{"formula": "LuNiSi3", "sg": "Cmmm", "xc": "vdW-DF2", "formation energy [eV per atom]": -0.4}
{"formula": "rubidium iron molybdate (RbFeMo₂O₈)", "sg": "P-3m1", "xc": "r2SCAN+rVV10", "lattice constant a [Å]": 5.681, "lattice constant c [Å]": 7.297, "lab value": "a = 5.69, c = 7.48 Å"}
{"formula": "α-calcium", "xc": "vdW-DF2", "elastic constant C33 [GPa]": 21.8, "elastic constant C44 [GPa]": 9.4, "elastic constant C66 [GPa]": 9.4, "lab value": "C44 = 16.3 GPa (fcc, single crystal, 295 K)"}
{"formula": "tetrahydroxydiboron (H₄B₂O₄)", "sg": "P2₁/c", "xc": "PBE0", "calculated least direct gap [eV]": 7.19}
{"formula": "rutile GeO2", "sg": "P42/mnm", "xc": "HSE06+D3", "isotropic shear modulus [GPa]": 155, "isotropic Young's modulus [GPa]": 391, "isotropic Poisson's ratio": 0.257, "elastic constant C11 [GPa]": 348, "elastic constant C12 [GPa]": 202, "elastic constant C13 [GPa]": 189, "lab value": "shear modulus = 150.8 GPa (rutile structure, 298 K, isotropic average), Young's modulus = 378 GPa (tetragonal, isotropic average), Poisson's ratio = 0.26 (tetragonal), C11 = 337.2 GPa (rutile structure, 298 K), C12 = 188.2 GPa (single crystal, ultrasonics), C13 = 187.4 GPa (single crystal, ultrasonics)"}
{"formula": "CrC6O6", "sg": "Pnma", "xc": "hybrid DFT (HSE06)", "formation energy [eV per atom]": -0.7}
{"formula": "pyrochlore yttrium dititanate", "xc": "rVV10", "volume [Å³ per atom]": 12, "lab value": "volume = 11.70 Å³/atom (293 K, diffraction)"}
{"formula": "B1 strontium sulfide", "xc": "PBE0", "formation energy [eV per atom]": -2.4, "lab value": "formation enthalpy = -472.4 kJ/mol (298 K)"}
{"formula": "wolframite-type magnesium tungstate", "xc": "hybrid DFT (HSE06)", "elastic constant C33 [GPa]": 297, "elastic constant C44 [GPa]": 75.5, "elastic constant C66 [GPa]": 39.2}
{"formula": "Ba₂SmInSe₅", "sg": "Cmc2₁", "xc": "rVV10", "volume [Å³ per atom]": 31, "lab value": "volume = 29.67 Å³/atom (153 K, diffraction)"}
{"formula": "GdAgGe", "sg": "P-62m", "xc": "HSEsol", "spin moment of Gd [μB]": 7.10}
{"formula": "alpha-FeP4", "sg": "P21/c", "xc": "revPBE+D3", "lattice constant a [Å]": 4.537, "lattice constant b [Å]": 13.446, "lattice constant c [Å]": 6.883, "cell angle β [degrees]": 101.51}
{"formula": "RhSn₂", "sg": "I4/mcm", "xc": "r2SCAN+rVV10, corrected for spin-orbit coupling", "formation energy [eV per atom]": -0.4}
{"formula": "CoGa₃", "sg": "P4₂/mnm", "xc": "revPBE", "lattice constant a [Å]": 6.301, "lattice constant c [Å]": 6.533, "lab value": "a = 6.23, c = 6.431 Å"}
{"formula": "Fe2Mo3O8", "sg": "P63mc", "xc": "DFT (r2SCAN)", "cohesive energy [eV per atom]": 5.64}
{"formula": "rhenium(VII) oxide (Re₂O₇)", "sg": "P2₁2₁2₁", "xc": "r2SCAN, corrected for spin-orbit coupling", "formation energy [eV per atom]": -1.6, "lab value": "formation enthalpy = -1240.1 kJ/mol (298 K)"}
{"formula": "chrysoberyl (beryllium aluminate)", "xc": "revPBE", "bulk modulus [GPa]": 204, "lab value": "bulk modulus = 240 GPa (single crystal, aggregate average of measured single-crystal elastic constants)"}
{"formula": "V₂GeC MAX phase", "xc": "SCAN", "remark": "the same as without the splitting, since it is a metal in SCAN", "highest phonon at Γ with LO-TO splitting [cm⁻¹]": 675}
{"formula": "silver pyrovanadate (Ag₄V₂O₇)", "sg": "Pbca", "case": "r2SCAN-optimized structure", "xc": "r2SCAN0", "calculated band gap [eV]": 3.8}
{"formula": "NaCrSi2O6", "sg": "C2/c", "xc": "r2SCANh", "elastic constant C33 [GPa]": 313, "elastic constant C44 [GPa]": 77.6, "elastic constant C66 [GPa]": 106}
{"formula": "P2Se5", "sg": "P21/c", "xc": "r2SCAN+rVV10", "volume [Å³ per atom]": 27, "lab value": "volume = 26.97 Å³/atom (295 K, diffraction)"}
{"formula": "LiGdF4", "sg": "I41/a", "xc": "revPBE", "remark": "of the electrons alone, at long wavelengths", "refractive index": 1.54, "birefringence": 0.0439}
{"formula": "LuNiC₂", "sg": "Amm2", "xc": "LAK", "lattice constant a [Å]": 3.489, "lattice constant b [Å]": 4.488, "lattice constant c [Å]": 6.006, "lab value": "a = 3.451, b = 4.479, c = 5.986 Å (single crystal, 298 K, single-crystal XRD, on the paper's own axes)"}
{"formula": "α-diniobium carbide", "sg": "Pnma", "xc": "PBE+D3", "volume [Å³ per atom]": 14}